Calculated properties

formula & space group & case & method & computed energy band gap [eV] & expt. \\
\hline
Ge2SSe & R3m, rhombohedral & - & HISS+SOC & 0.72 & Ge2SSe (alloy, Pnma): band gap = 1.38 eV (polarised absorption and photoreflectance) \\
CsErO2 & R-3m, rhombohedral & - & PBEsol+SOC & 0.00 & - \\
La12CoAuIn4 & P-62m & - & optPBE-vdW & 0.00 & - \\
Ge2InLa6 & P-62m, hexagonal & lattice fixed to that of La6InSn2 & r2SCAN+SOC & 0.00 & - \\
B2In & P6/mmm, hexagonal & - & SCAN & 0.00 & - \\
Li3NbO4 & I-42m, tetragonal & - & HSE06 hybrid DFT & 7.09 & - \\
Nb8Au & I4/mmm & +2% biaxial strain in the (001) plane & OFR2 & 0.00 & - \\
Ca4Mg4Si3Ge & I4mm & +1.5% biaxial strain in the (001) plane, other dimensions held & HSE06 hybrid DFT & 0.50 & - \\